First-principles data

1. In3 Te3 Tl1 (Pnnm): HSE calculated lowest direct bandgap 0.85 eV, calculated Eg (with SOC) 0.73 eV
2. Al4 Ho3 Zr2 (P63/mcm): GGA-PBEsol calculated density 6.66 g/cm^3, DOS at EF 1.16 per eV per atom
3. Cl6 Ga3 In3 Se5 Te1 (P-1): HSE heat of formation -0.91 eV/atom
4. Bi2 F4 O1 (P-1): HSE calculated energy gap 5.60 eV
5. Ca2 O14 V5 (P1): r2SCAN+U compression modulus 59 GPa
6. Ba12Hf6Zr5TiO36 (C2/m): r²SCAN net magnetization 0.00 μB/atom
7. Ge4 Nd4 Pb1 Sn1 Zn12 (Pmm2): GGA-PBEsol mean linear thermal expansion coefficient at 300 K (full QHA, PBEsol) 21.0 ×10⁻⁶ K⁻¹, fraction of the positive contribution to thermal expansion canceled by modes with negative Grüneisen parameters at 300 K (PBEsol) 0.00 %
8. chalcopyrite BeSiN2 (I-42d): r2SCAN+rVV10 calculated density 3.26 g/cm^3, ΔE vs. competing phases -148 meV per atom, cohesive energy (E_coh) 6.03 eV/atom [measured: BeSiN2 (wurtzite, P63mc): density = 3.12 g/cm³ (pycnometric)]
9. Ge2 K2 Nb1 O10 Ta1 (Pna21): r²SCAN net magnetization 0.00 μB/atom
10. Ni1 O3 Sn1(01-15) slab (R3c): r2SCAN+U γ_surf 1.90 J/m2
11. Co1 Ge2(210) slab (Cmce), no spin: r²SCAN γ_surf 1.21 J/m2
12. Er1 Hg1 Sn1 (P63/mmc): r²SCAN compression modulus 69 GPa
13. Rh1 Sm2 Sr5 (R-3m): r²SCAN calculated density 3.81 g/cm^3, DOS at EF 0.84 per eV per atom
14. MnCu7 (I4/mmm): r²SCAN net magnetization 0.53 μB/atom
15. Hg1 O6 Te1 Th1 (P212121): GGA-PBEsol calculated energy gap 1.56 eV
16. 2H-SiC (P63mc), temperature: 300, grain: 20: Boltzmann equation in r2SCAN average lattice thermal conductivity at 300 K from the Boltzmann transport equation with r2SCAN 477.40 W/(m·K), smallest eigenvalue of the κL tensor at 300 K (r2SCAN-BTE) 428.88 W/(m·K), highest-to-lowest directional ratio of lattice thermal conductivity κl at 300 K obtained by solving the BTE with r2SCAN force constants 1.17, r2SCAN BTE mode-averaged phonon linewidth normalized by frequency at 300 K 0.13 %, coherence fraction κC/(κP + κC) at 300 K from r2SCAN BTE calculations 0.01 %, direction-averaged κL (r2SCAN, 300 K, 20 nm grains) 34.4 W/(m·K) [measured: SiC (6H, P63mc): thermal conductivity = 500 W/(m K)]
17. Cr2 S3 (R-3c): HSE calculated lowest direct bandgap 1.59 eV [measured: Cr2 S3 (R-3): band gap = 0.98 eV (powder, UV-Vis absorption)]
18. Ag2 O4 Pt1 Zn1 (P2/c): HSE heat of formation -0.65 eV/atom
19. Br7 I3 Li2 O8 W4 (P-1): G0W0 from r2SCAN (with r2SCAN's spin-orbit coupling added) calculated lowest direct energy gap at the G0W0 level including spin–orbit interaction 1.47 eV, calculated minimum direct gap minus fundamental gap from G0W0 with spin-orbit coupling 0.00 eV
20. Hf3Zr4TiO16 (I-4m2): HSE calculated energy gap 5.27 eV
21. NbTe3I (C2/c): HSE calculated energy gap 1.02 eV
22. Ca1 Pb3 S1 Se3 (Pm-3m): r2SCAN+rVV10 heat of formation -1.07 eV/atom
23. Cu1 Na1 O1 (Cmme): r²SCAN heat of formation -1.04 eV/atom
24. K2PdP2 (Cmcm): r2SCAN+rVV10 calculated density 3.19 g/cm^3, ΔE vs. competing phases -64 meV per atom, cohesive energy (E_coh) 3.30 eV/atom [measured: density = 3.142 g/cm³ (K2PdAs2 type, X-ray)]
25. B6 Cr1 Nd1 Zr1(010) slab (Pbam): r²SCAN γ_surf 2.57 J/m2
26. W3B2C2 (P63/mmc): r²SCAN TDDFT reflectance at 58.4 nm 44.8 %, TDDFT reflectance at 30.4 nm 0.54 %, TDDFT absorption depth at 58.4 nm 5.2 nm, TDDFT absorption depth at 30.4 nm 18.7 nm
27. CdZnS2 (R3m): r2SCAN with the gap of HSE06, with independent particles largest principal static electronic refractive index n(0) 2.32, oscillator energy in the single-oscillator model of refractive index dispersion 6.4 eV
28. Sn1 Zn3 (Fm-3m): r²SCAN net magnetization 0.00 μB/atom
29. Be2 O3 Pd1 (P42/mmc), temperature: 300: r²SCAN r2SCAN Boltzmann-transport lattice thermal conductivity κl along the best-conducting direction at 300 K 103.62 W/(m·K), average lattice thermal conductivity κL at 300 K without isotope scattering (Boltzmann transport equation, r2SCAN) 87.69 W/(m·K), four-phonon scattering fraction for heat-carrying modes at 300 K from the Boltzmann transport equation with r2SCAN 2.9 %, Λ50 at 300 K (phonon BTE, r2SCAN) 70.4 nm, lattice thermal conductivity along the a axis at 300 K from the Boltzmann transport equation with r2SCAN 103.62 W/(m·K), b-axis κl at T = 300 K obtained by solving the BTE with the r²SCAN functional 103.62 W/(m·K)
30. ScIrTe (Pnma): r2SCAN+rVV10 V/N 19.6 Å^3/atom
31. pyrochlore Y2Ti2O7 (Fd-3m), (100) surface: r²SCAN γ_surf 1.76 J/m2
32. As4 Hg1 Si2 Zn1 (I-4): HSEsol V/N 22.1 Å^3/atom